First-principles data

DFT (r2SCAN) run on InAl3As4 (010) surface (Cm), 8.2 Å thick film finished: ionization potential = 5.6 eV
DFT (r2SCAN) run on titanium orthosilicate (010) surface (Cmmm), 6.3 Å thick film finished: ionization potential = 8.1 eV
DFT-PBEsol run on löllingite (iron diarsenide), S substituting for As, 1-in-16 replacement finished: length of lattice vector a = 5.210 angstrom, b = 5.882 angstrom, c lattice constant = 2.863 angstrom, avg. dopant–NN distance (4 neighbors) = 2.305 angstrom, change in cell volume per atom = -0.560 %
DFT-PBEsol run on B4N3P (Cm), (010) surface, 4.1 Å film finished: mean NN distance = 1.541 angstrom, film thickness (nucleus to nucleus) = 3.589 angstrom, minimum atomic pair distance r_min = 1.429 angstrom
MACE-MPA-0 (machine-learned potential) run on Na2TaAsO6 (R-3) finished: Hill shear modulus = 54.62 GPa, polycrystalline Young's modulus (Hill) = 146.1 GPa, c11 = 287.8 GPa, c12 = 91.12 GPa, c13 = 78.09 GPa, c33 = 277.8 GPa
DFT-PBEsol run on ScGa2AlO6 (Cm), neutral Li interstitial, 30-atom cell finished: largest displacement of a host atom = 0.309 angstrom
DFT-PBE run on Y2ScInN4 (010) surface (Cm), 5.1 Å thick film finished: workfunction = 3.8 eV
DFT-PBEsol run on AgPAsI (Pmm2), Si substituting for As, 1-in-8 replacement finished: substitution energy = 0.5 eV
DFT-PBE run on Y4Ga3AlN8 (Pm) finished: crystal density = 4.825 g/cm^3, mean NN distance = 2.029 angstrom, length of lattice vector a = 6.502 angstrom, b = 3.503 angstrom, c lattice constant = 10.64 angstrom, conventional unit-cell parameter β = 91.42 °
DFT-PBEsol run on Ag5Cl3Br2 (100) surface (Immm), 7.8 Å thick film finished: CBM depth below vacuum = 4.7 eV
HSE06@PBE run on chalcopyrite AgInS2 (I-42d) finished: theoretical band-gap energy = 1.4 eV [experimental value: band gap = 1.9 eV (chalcopyrite)]
r²SCAN0 run on MgCr2Se4 (Fd-3m) finished: theoretical band-gap energy = 2.5 eV
DFT-PBEsol run on eta-AuSn4 (Ccce) (remark: doubtful: it includes the strain energy of another functional's geometry) finished: E_f = -0.1 eV atom⁻¹ [experimental value: AuSn4 (phase not stated): formation enthalpy = -9.25 kcal/mol (298.15 K)]
DFT (r2SCAN) run on Ba2MoWO8 (I-4) (remark: doubtful: it includes the strain energy of another functional's geometry) finished: enthalpy of mixing ΔH_mix from the I41/a end members BaWO4 and BaMoO4 = 0.132 meV atom⁻¹
PET-OMat-S (machine-learned potential) run on Ti2Rh3Co3 (P-4m2) finished: c44 = 136.2 GPa, ν_VRH = 0.279
DFT (LDA) run on TiMoS2Se2 (P-6m2), neutral S-on-Mo antisite, 24-atom cell finished: DOS near EF (about ±0.4 eV) = 0.494 states/eV per atom
hybrid DFT (HSE06) run on ZrHfTi2O8 (P-1) (remark: doubtful: it includes the strain energy of another functional's geometry) finished: enthalpy of mixing ΔH_mix from the C2/m end members ZrTi3O8 and ZrHf3O8 = 6.418 meV atom⁻¹
SCAN run on thallium, thin (0001)-oriented layer, roughly 14 angstroms thick finished: DOS near EF (about ±0.2 eV) = 0.498 states/eV per atom
SevenNet-0 (machine-learned potential) run on rutile vanadium dioxide (remark: doubtful: it relaxed to a cell whose proportions differ from the given one's by over 8%) finished: average volume per atom = 10 Å³/atom [experimental value: volume = 9.77 Å³/atom (diffraction)]
DFT-PBEsol run on WMo7N8 (Pmm2), neutral N vacancy defect (site 4 of 4), 32-atom simulation cell finished: DOS near EF (about ±0.4 eV) = 0.413 states/eV per atom
PBE+D3(BJ) run on NbWSn2S8 (Cm) finished: average volume per atom = 20 Å³/atom
DFT (LDA) run on Janus SnSSe (P3m1), P substituting for Se, 11.1% P doping, +0.75% biaxial strain in the (0001) plane (remark: doubtful) finished: net spin magnetization integrated over the cell = 0.250 Bohr magnetons, maximum atom-resolved spin moment = 0.096 Bohr magnetons
DFT (LDA) run on orthorhombic nickel monosilicide (100) surface (Pnma), 10.3 Å thick film (remark: doubtful: it includes the strain energy of another functional's geometry) finished: surface formation energy = 2.6 J m-2
DFT-PBE run on LaI (P63/mmc), (11-20) surface, 8.0 Å film finished: DOS near EF (about ±0.2 eV) = 1.016 states/eV per atom